DFT results

| Formula | Space group | System | Theory | Remark | Result | measured |
|---|---|---|---|---|---|---|
| Ni4ZrAs2 (001) surface | P42/mnm, No. 136 | slab thickness = 3.7 Å | WC | - | density of states within about 0.2 eV of the Fermi energy 0.997 states/eV per atom | - |
| Sn2Pt2S7Se | Cm | sheet, 1 layer | LDA | doubtful | E_vac − E_CBM 5.00 eV | - |
| MgCdSe2 | I-42d | (110) surface, 17.0 Å film | MACE-MPA-0 (machine-learned potential) | - | surface energy σ 0.36 J m-2 | - |
| AlCu2N2I (100) surface | I-4m2, No. 119 | slab thickness = 3.8 Å | GGA-PBE | - | density of states within about 0.2 eV of the Fermi energy 0.808 states/eV per atom | - |
| orthorhombic PtSi | Pnma | (001) surface, 9.0 Å film | GGA-PBE | - | density of states within about 0.2 eV of the Fermi energy 0.395 states/eV per atom | - |
| titanium monosilicide (100) surface | Cmmm, No. 65 | slab thickness = 12.7 Å | GGA-PBEsol | - | surface energy σ 1.73 J m-2 | - |
| Sn4Cu (110) surface | Ccce, No. 68 | slab thickness = 11.3 Å | GGA-PBE | - | mean nearest-neighbour distance 2.702 Å; vertical distance between the film's topmost and bottommost nuclei 10.24 Å; shortest nearest-neighbor distance 2.670 Å | - |
| Al2B3N2P3 | Cm, No. 8 | - | LDA | - | formation energy -0.52 eV per atom | - |
| ordered Mg0.5Zn0.5I2 | P2/m, No. 10 | two-dimensional (2D) nanosheet, 2 layers thick | HSE06@PBE | - | E_vac − E_CBM 3.90 eV | - |
| Sn | P63/mmc | - | MACE-MPA-0 (machine-learned potential) | - | volume per atom 35.6 Å³ per atom | Sn (I41/amd): volume 27.06 Å³/atom (298 K, diffraction) |
| AlIn4AsP3Sb | P1, No. 1 | - | PET-OMAD-S (machine-learned potential) | - | formation energy -0.22 eV per atom | - |
| silicon dioxide | - | thin film exposing the (0001) face, ca. 13 Å thick, outermost oxygen exchanged for selenium | GGA-PBEsol | - | E_vac − E_CBM 4.04 eV | - |
| indium metal | I4/mmm, No. 139 | - | r²SCAN | - | density of states within about 0.4 eV of the Fermi energy 0.448 states/eV per atom | - |
| RbKCl2 | P4/mmm | (110) surface, 9.4 Å film | LDA | - | mean nearest-neighbour distance 3.065 Å; vertical distance between the film's topmost and bottommost nuclei 6.360 Å; shortest nearest-neighbor distance 3.011 Å | - |
| GeFe2O4 | Fd-3m | Ga substituting for Ge, 1 in 4 | GGA-PBE | - | a-axis length 8.458 Å; average bond length at the dopant site (4 nearest neighbors) 1.880 Å; volume change per atom 0.149 % | - |
| SnPbGe2Se2S2 | P1 | - | r²SCAN | doubtful: it includes the strain energy of another functional's geometry | formation energy -0.34 eV per atom | - |
| Ag2ReTcO8 | I-4 | - | PW91 | - | volume per atom 14.1 Å³ per atom | - |
| Cu | - | (001) film, about 7 Å thick, with Sb for the outermost Cu | GGA-PBEsol | - | density of states within about 0.2 eV of the Fermi energy 0.286 states/eV per atom | - |
| HfTe2 | - | Bi substituting for Te in a sheet, 1 in 24 | GGA-PBE | - | work function Φ 4.78 eV | - |
| hexagonal iron monogermanide (10-10) surface | P6/mmm, No. 191 | slab thickness = 14.3 Å | PET-OMat-S (machine-learned potential) | - | surface energy σ 1.46 J m-2 | - |
| ordered Sn0.25Si0.25Ge0.5 | Pmm2, No. 25 | neutral antisite Si on the Ge sublattice (Si_Ge) (next to 2 Ge and 2 Si), 32-atom cell, chemical potentials of the pure elements | GGA-PBE | doubtful: it includes the strain energy of another functional's geometry | defect formation enthalpy ΔH_f 0.01 eV | - |
| CdI2-type tin(IV) selenide | - | two-dimensional (2D) nanosheet, 2 layers thick | HSEsol | - | computed E_gap 1.23 eV | bulk SnSe2 (P-3m1): band gap 1.31 eV (indirect absorption edge at 5-300 K) |
| MoNbN2 | P-6m2, No. 187 | - | PET-MAD-S 1.6 (machine-learned potential) | - | volume per atom 10.5 Å³ per atom | - |
| WSSe | P-6m2 | neutral W vacancy (next to 6 S), 24-atom cell, from the pure elements | LDA | doubtful: it includes the strain energy of another functional's geometry | defect formation enthalpy ΔH_f 6.46 eV | - |
| rutile vanadium(IV) oxide (100) surface | - | slab thickness = 9.2 Å | LDA | doubtful: it includes the strain energy of another functional's geometry | surface energy σ 1.09 J m-2 | - |
| Mg4Si3GeN8 | P1, No. 1 | - | GGA-PBEsol | doubtful: it includes the strain energy of another functional's geometry | mixing enthalpy with respect to Pna21 MgGeN2 and Pna21 MgSiN2 4.501 meV per atom | - |
| diamond-cubic germanium (111) surface | - | H-passivated thin film, t = 10.0 Å | GGA-PBEsol | doubtful: it includes the strain energy of another functional's geometry | excess energy per unit surface area vs. the bulk and free H2 molecules 0.273 J m-2 | - |
| ordered Zr0.5Ti0.5Si2 (110) surface | F222, No. 22 | slab thickness = 8.6 Å | GGA-PBE | - | work function Φ 3.98 eV | - |
| InCuSeS | Cc, No. 9 | - | PET-OMat-S (machine-learned potential) | - | formation energy -0.46 eV per atom | - |
| IrO2 | P42/mnm | - | PET-MAD-S 1.6 (machine-learned potential) | - | volume per atom 10.6 Å³ per atom | volume 10.68 Å³/atom (diffraction) |
| rock-salt ScN | Fm-3m | (001) surface, 11.3 Å film | r²SCAN | - | ionization energy 3.71 eV | - |
| AlGaB3N5 | R3m, No. 160 | Zn at the Al position (Zn_Al), sublattice concentration 1/4 | PBE+D3(BJ) | - | computed maximum bandgap in the neighbourhood of the Fermi energy 2.617 eV; computed electronic gap between occupied and empty levels 0.000 eV | - |